| compound | symmetry | case | lab value | functional | remark | result |
|---|---|---|---|---|---|---|
| orthorhombic InGaPSb | Pmm2 | (001) plane strained biaxially by -1.6% | - | PET-OMAD-S+D3(BJ) (machine-learned potential) | - | E_strain 3.120 meV/atom; mean in-plane stress σ_∥ (positive = tensile) -1.226 GPa |
| Nb2Se5 | C2/m | - | - | GGA-PBE | - | formation energy per atom -0.45 eV atom⁻¹ |
| Al2PAs | P3m1 | - | - | r²SCAN | - | volume per atom 21.7 Å³ per atom |
| trigonal HfTiSe2Te2 | P3m1 | (0001) plane strained biaxially by -1.5% | - | LDA | - | DOS near E_F (about ±0.2 eV) 0.326 states/eV per atom |
| monoclinic LuScSi2O7 | C2 | (100) plane strained biaxially by +1.2% | - | GGA-PBEsol | - | volume per atom 12.1 Å³ per atom |
| hexagonal CoAg | P-6m2 | alternating spin-up and spin-down (10-11) planes | - | revPBE | - | net magnetic moment μ 0.00 μ_B/atom |
| tetragonal CoNi2Al3 | P4/mmm | (001) plane strained biaxially by +1% | - | r²SCAN | - | DOS near E_F (about ±0.4 eV) 0.405 states/eV per atom; spin polarisation in the vicinity of the Fermi level 7.21 %; maximum site-projected spin moment 0.736 μB |
| cubic TiTaRu2 | Fm-3m | - | - | GGA-PBE | - | lowest optical phonon frequency at Γ (imaginary shown as negative) 160.2 cm^-1 |
| TaTiC2 | P63mc | at 5 GPa | - | PET-OMAD-S (machine-learned potential) | - | volume per atom 12.2 Å³ per atom |
| RuBi2FeO6 | C2/m | - | - | PET-OMat-S (machine-learned potential) | - | volume per atom 12.9 Å³ per atom |
| ilmenite-type NaNbO3 | R-3 | - | volume 12.83 Å³/atom (diffraction) | LDA | - | volume per atom 12.5 Å³ per atom |
| CoCu | P-6m2 | +2.25% biaxial strain in the (10-10) plane | - | GGA-PBE | - | DOS near E_F (about ±0.2 eV) 0.873 states/eV per atom; average electron speed at the Fermi level 3.560 10⁵ m/s; spin polarisation in the vicinity of the Fermi level -62.79 %; maximum site-projected spin moment 1.731 μB |
| orthorhombic RuP2 | Pnnm | cell parameters taken from RuAs2 | - | r²SCAN | - | average nearest-neighbor distance 2.415 angstrom; mean bond length between the P site and its 4 nearest neighbours 2.458 angstrom |
| rhombohedral ordered Sn0.5Ge0.2Si0.3 | R3m | - | - | PBEsol+SOC | doubtful: it includes the strain energy of another functional's geometry | formation energy per atom 0.12 eV atom⁻¹ |
| Cd3BN3 | P4/mmm | - | - | SevenNet-0 (machine-learned potential) | - | bulk modulus 101 GPa |
| rhombohedral ordered In0.4Ga0.6As | R3m | cell parameters taken from In2Ga3Sb5 | - | r²SCAN | - | average nearest-neighbor distance 2.684 angstrom; mean bond length between the As site and its 4 nearest neighbours 2.733 angstrom |